Formula  Space group  Case  lab value  Method  Remark  V_PBEsol [Å³/atom]  PBEsol formation enthalpy ΔH_f at 0 K [eV atom⁻¹]
Re3As7  Im-3m  compare: mixture  volume = 16.55 Å³/atom (diffraction), formation enthalpy = -95.395 kJ/mol, or -0.09887 eV/atom (single crystal, 298.15 K)  PBEsol  -  16.74  -0.119
hexagonal Ni2In  P63/mmc  compare: mixture  volume = 12.97 Å³/atom (diffraction)  PBEsol  -  13.44  -0.043
TiSi2-type TiGe2  -  compare: elements  volume = 15.97 Å³/atom (diffraction)  PBEsol  -  15.50  -0.519
YSrS2  R-3m  compare: mixture  -  PBEsol  -  22.89  -2.153
IrLaSb  Pnma  compare: mixture  -  PBEsol  -  22.63  -0.873
Al12Pd  Cmmm  compare: mixture  -  PBEsol  -  16.46  -0.119
CuLaC  P42/mmc  compare: mixture  -  PBEsol  -  17.49  -0.034
Te2I  P4/nmm  compare: structure  Te2I (Pnma): volume = 35.98 Å³/atom (diffraction)  PBEsol  -  36.59  -0.005
Ta6ZrB14  P6/m  compare: mixture  -  PBEsol  -  9.16  -0.772
Cd2Ni7B7  Cmcm  compare: mixture  -  PBEsol  -  9.34  -0.237
Heusler AlZrCu2  Fm-3m  compare: elements  -  PBEsol  -  14.69  -0.377
Au3P2  R-3m  compare: mixture  -  PBEsol  -  19.11  -0.087
Al20Mg2Ca  P4/nmm  compare: mixture  -  PBEsol  -  17.43  -0.023
Os4B5  P63/mmc  compare: mixture  -  PBEsol  -  9.78  -0.272
Pt3P2  Ibam  compare: mixture  -  PBEsol  -  15.21  -0.444
Ni16Dy6Si7  Fm-3m  compare: mixture  -  PBEsol  4f levels left out  13.49  -0.737
CaNi4Ga2  P42/mnm  compare: mixture  -  PBEsol  -  13.82  -0.377
Ni2ZrSn  Fm-3m  compare: mixture  volume = 15.45 Å³/atom (diffraction)  PBEsol  -  15.10  -0.549
Pt5Si2  I4/mcm  compare: mixture  -  PBEsol  -  14.55  -0.613
cubic MgO2  -  compare: mixture  formation enthalpy = -148.9 kcal/mol (298 K)  PBEsol  -  9.45  -1.755
Cu3Te2  P4/nmm  compare: elements  -  PBEsol  -  18.80  -0.015